Calculated properties

Crystal, Space group, Case, measured, Theory, Remark, Result
Cu₂Ta₂O₇, "C2, No. 5", -, -, PBE, -, effective mass of electrons 2.69 m₀
NbWMo, "P3m1, No. 156", -, -, PBEsol, -, V/N 16 Å³ per atom
NiPt, P4/mmm, on the lattice of NiFe, -, PBEsol, -, "speed of sound (shear waves, polycrystal) 3.041 km/s; Debye temperature derived from elastic moduli 461.6 K"
rock-salt LuBi, -, uniaxial [111] strain of +0.8%, -, PBEsol+D3(BJ), -, V/N 28 Å³ per atom
SrPbZrRuO₆, "Pmmm, No. 47", -, -, PBE, -, formation energy per atom -2.1 eV atom⁻¹
CaCl₂, "Fm-3m, No. 225", "+3% biaxial strain parallel to (001), zero out-of-plane strain", "unstrained CaCl2 (Pnnm): band gap 10.5 eV (single crystal, XPS and quantum yield)", AM05, -, theoretical lowest direct bandgap 4.739 eV
NaCl-type AgF, -, uniaxial [001] strain of -2.4%, -, optB88-vdW, doubtful, density of states N(E) averaged over approximately EF ± 0.2 eV 0.138 states/eV per atom
LaMnAg2, P4/mmm, -, -, LDA (VWN), -, density of states N(E) averaged over approximately EF ± 0.2 eV 0.766 states/eV per atom; Fermi-surface average of vF 3.940 10⁵ m/s; DOS spin polarization near EF -21.60 %; highest spin moment of any atom 3.784 Bohr magnetons
PbZnTe₂, "R-3m, No. 166", -, -, PBE+SOC, -, density of states N(E) averaged over approximately EF ± 0.2 eV 0.150 states/eV per atom; Fermi-surface average of vF 5.125 10⁵ m/s
VF₃, "R-3c, No. 167", -, volume 12.95 Å³/atom (diffraction), PBEsol, -, V/N 13 Å³ per atom
MgZnSiGeO₆, "R3, No. 146", "biaxial ε∥ = -1.5%, (0001) plane", -, rigid-ion Morse (force field), -, V/N 9 Å³ per atom
pyrite-type PtAs₂, -, -, "formation enthalpy -175.7 kJ/mol (powder, 298 K, torsion effusion decomposition pressures)", LDA, doubtful: it includes the strain energy of another functional's geometry, formation energy per atom -0.5 eV atom⁻¹
Co4NiSi10, Immm, +1.6% biaxial strain in the (001) plane, -, AM05, -, density of states N(E) averaged over approximately EF ± 0.4 eV 0.299 states/eV per atom
Co₂Ni₂SiGe, "Pm, No. 6", uniaxial [001] strain of +0.75%, -, PBEsol, -, density of states N(E) averaged over approximately EF ± 0.4 eV 0.752 states/eV per atom; total energy per atom referenced to zero strain 0.452 meV atom⁻¹; axial stress under uniaxial loading (tensile positive) 1.690 GPa
WPtSi, "Pnma, No. 62", -, -, PET-OMat-S (machine-learned potential), -, lowest q = 0 optical phonon frequency ν_opt (minus sign if imaginary) 57.74 1/cm
spinel CdIn₂O₄, -, -, -, PBEsol, without LO-TO splitting, maximum zone-center phonon frequency (no LO-TO splitting) 584 1/cm
SnS, -, "two-dimensional structure, keeping the SnSe lattice", -, optB86b-vdW, -, theoretical VBM–CBM gap 1.6 eV
Ni3Cu2Al5, P4/mmm, +1.5% uniaxial strain along [110], -, PBEsol, -, axial stress under uniaxial loading (tensile positive) 2.548 GPa
HgZnSTe, "P3m1, No. 156", -, -, PBEsol, -, V/N 26 Å³ per atom
KNiO₂, "I-42d, No. 122", -, -, PET-OMat-S (machine-learned potential), -, V/N 15 Å³ per atom
Nb₂MnCoSb₂, "R3m, No. 160", -, -, r2SCAN, doubtful: it includes the strain energy of another functional's geometry, formation energy per atom -0.3 eV atom⁻¹
GdB₃C₃, "R3m, No. 160", -, -, PBEsol, -, V/N 10 Å³ per atom
InHF, "F-43m, No. 216", -, -, LDA, -, V/N 13 Å³ per atom
ordered Sc₀.₇₅Ga₀.₂₅N, "P3m1, No. 156", keeping the In₃GaN₄ lattice, -, PBE, -, theoretical lowest direct bandgap 2.055 eV
AuScTe₂, "R3m, No. 160", -, -, PET-OMat-S (machine-learned potential), -, G_VRH 3.96 GPa; Young's modulus (Voigt–Reuss–Hill average) 10.80 GPa; elastic constant C11 39.74 GPa; elastic constant C12 28.99 GPa; elastic constant C13 3.76 GPa; elastic constant C33 9.48 GPa
ordered Ti₅Ge₂.₅Si₀.₅, "Amm2, No. 38", "+3% biaxial strain parallel to (100), zero out-of-plane strain", -, PET-OMAD-S (machine-learned potential), -, total energy per atom referenced to zero strain 28.88 meV atom⁻¹; mean in-plane stress σ∥ (positive = tensile) 9.276 GPa
Pt₂PdTiSi₄, "Pm, No. 6", -, -, PBE, -, V/N 15 Å³ per atom
PbZrO₂Se, "P4/mmm, No. 123", -, -, PBEsol, -, effective mass of electrons 0.13 m₀
Ni₃Zn₃Sn₂, "Pmm2, No. 25", -, -, PBE, -, V/N 15 Å³ per atom
tetragonal HfO₂, -, -, -, PBE, -, energy relative to the Pca21 phase 22.85 meV atom⁻¹
rutile TiO2, P42/mnm, +1.5% biaxial strain in the (100) plane, -, GFN1-xTB (tight binding), -, total energy per atom referenced to zero strain 3.364 meV atom⁻¹; mean in-plane stress σ∥ (positive = tensile) 3.885 GPa
TaReS₂Se₂, "P-6m2, No. 187", -, -, PBE, -, density of states N(E) averaged over approximately EF ± 0.2 eV 0.674 states/eV per atom; DOS spin polarization near EF 22.29 %; highest spin moment of any atom 0.348 Bohr magnetons